r2SCAN meta-GGA gives TiWO5 in P-1 an average volume per atom of 12.6 Å^3/atom.
r2SCAN meta-GGA gives ScFeC in P42/mmc an average volume per atom of 13.5 Å^3/atom.
r2SCAN meta-GGA predicts that W2RhZn in #129 (no spin) has an average volume per atom of 14.8 Å^3/atom.
r2SCAN meta-GGA gives Ba2SrAl2N4 in #13 an average volume per atom of 17.1 Å^3/atom.
r2SCAN meta-GGA predicts that Ru2Be17 in #187 has an average volume per atom of 8.6 Å^3/atom.
r2SCAN meta-GGA gives strontium zirconium oxide (SrZrO3) in #166 an average volume per atom of 19.9 Å^3/atom. Experiment gives SrZrO3 (Pnma) a volume of 13.79 Å³/atom (diffraction).
r2SCAN meta-GGA gives Y4Ge in #14 an average volume per atom of 29.8 Å^3/atom.
r2SCAN meta-GGA predicts that KScO2 in R-3m has an average volume per atom of 13.7 Å^3/atom.
r²SCAN+rVV10 predicts that barium titanium borate (BaTi(BO3)2) in #166 has an average volume per atom of 11.8 Å^3/atom. When BaTi(BO3)2 (R-3) is measured, the volume is 11.92 Å³/atom (diffraction).
r²SCAN+rVV10 predicts that Ga2SiTe in #122 has an average volume per atom of 25.5 Å^3/atom.
r2SCAN meta-GGA predicts that dibarium nitride (Ba2N) in #164 has an average volume per atom of 35.5 Å^3/atom. Experimentally, Ba2N (R-3m) has a volume of 35.03 Å³/atom (293 K, diffraction).
r2SCAN meta-GGA predicts that In2GeO2 in #113 has an average volume per atom of 19.3 Å^3/atom.
r2SCAN meta-GGA predicts that SrMg3In in Immm (no spin) has an average volume per atom of 27.0 Å^3/atom.
r²SCAN+rVV10 predicts that InSb in P42/mnm (no spin) has an average volume per atom of 36.6 Å^3/atom. Experimentally, InSb (F-43m) has a volume of 33.98 Å³/atom (diffraction).
r²SCAN+rVV10 predicts that Ga2TaSe5 in #1 has an average volume per atom of 24.0 Å^3/atom.
r2SCAN meta-GGA gives La2HfO4 in #160 an average volume per atom of 17.8 Å^3/atom.